Computed values

We ran HSE06 on hexagonal WMo₂Se₂Te₄ (space group #187) (biaxial ε∥ = -3%, (0001) plane) and found that its theoretical smallest direct gap is 1.337 eV. We ran r2SCAN+D3(BJ) on orthorhombic ZnSiAs₂ (space group #33) and found that its theoretical smallest direct gap is 1.497 eV. Experimentally, ZnSiAs2 (I-42d) has a smallest direct gap of 2.12 eV (300 K, reflectance spectra). We ran revM06 on rhombohedral Cd₄PbS₅ (space group #160) (lattice parameters set to Cd₄HgS₅ values) and found that its theoretical smallest direct gap is 3.567 eV. When monoclinic CuAlS₂ (space group #6) (external pressure of 0.5 GPa) is calculated with HSE06+D3(BJ), the theoretical smallest direct gap is 2.523 eV. In experiments on CuAlS2 (I-42d) at ambient pressure, the band gap is 3.5 eV (optical absorption and thermoreflectance). When Al3AsSb2 (space group P3m1) (at 1 GPa) is calculated with EV93, the theoretical smallest direct gap is 0.813 eV. When In4AlP5 (space group I-4m2) is calculated with HSE06, the theoretical smallest direct gap is 1.780 eV. Measurements on Al0.2In0.8P (P63mc) find a band gap of 1.8 eV (nanostructure, 300 K, broad cathodoluminescence peak assigned to the shell). When cubic CdSiF₆ (space group #225) (external pressure of 16 GPa) is calculated with HSE06, the theoretical smallest direct gap is 8.692 eV. When orthorhombic Zn₃TeS₂ (space group #24) (biaxial ε∥ = +1%, (001) plane) is calculated with LDA, the theoretical smallest direct gap is 0.783 eV. We ran HSE06 on orthorhombic ZnSiO₃ (space group #38) and found that its theoretical smallest direct gap is 4.862 eV. We ran HSE06 on Ag2TlGaO4 (space group P-3m1) (remark: doubtful) and found that its theoretical smallest direct gap is 1.456 eV. We ran DSH+SOC on zinc-blende BeSe (space group #216) (biaxial ε∥ = +1%, (001) plane) and found that its theoretical smallest direct gap is 5.679 eV. Experiment gives unstrained BeSe (zincblende, F-43m) a smallest direct gap of 5.5 eV (direct gap at zone centre). When hexagonal CaTe (space group #194) (+0.5% uniaxial deformation along [11̄00]) is calculated with DD-r2SCANH, the theoretical smallest direct gap is 3.271 eV.